With DFT (PBEsol), we obtain for Sc2Cu9Ga in No. 123 (fixed Sc2Co9Ga cell) a bulk modulus B of 207 GPa. Calculations on C7H7BrN2O in No. 2 with r²SCAN+D3(BJ) yield a bulk modulus B of 13 GPa. Calculations on CaLa2O4 in No. 227 (fixed CaY2O4 cell) with HSE06 hybrid DFT yield a bulk modulus B of 185 GPa. With PET-MAD-S 1.6 (machine-learned potential), we obtain for Ag2ZnSiS2Se2 in C2 a bulk modulus B of 58 GPa. With PET-OMAD-S (machine-learned potential), we obtain for Au3InSnBi in No. 146 a bulk modulus B of 84 GPa. With PET-OMat-S (machine-learned potential), we obtain for CsRbCd2SbP in No. 164 (fixed CsRbZn2SbP cell) a bulk modulus B of 36 GPa. With r²SCAN+D3(BJ), we obtain for CO2 (carbon dioxide) in No. 62 a bulk modulus B of 9 GPa. Experimentally, CO2 (Pa-3) has a bulk modulus of 8 GPa (from measured speeds of sound). With MACE-MPA-0 (machine-learned potential), we obtain for TiCoCu in No. 63 a bulk modulus B of 148 GPa.